Computed values

Experiment gives CuDy2BaO5 (Pnma) a = 12.248, b = 5.66, c = 7.173 Å (diffraction, on the paper's own axes). green phase CuDy2BaO5 was studied in PBE+D3, where its a-axis length equals 12.149 Å, its unit-cell parameter b equals 5.657 Å and its c-axis lattice parameter equals 7.147 Å. Measurements on CoSi (P213) find a = 4.438 Å (B20 (FeSi type)). B20 cobalt monosilicide (space group P2_13) was studied in r2SCAN+D4, where its a-axis length equals 4.370 Å.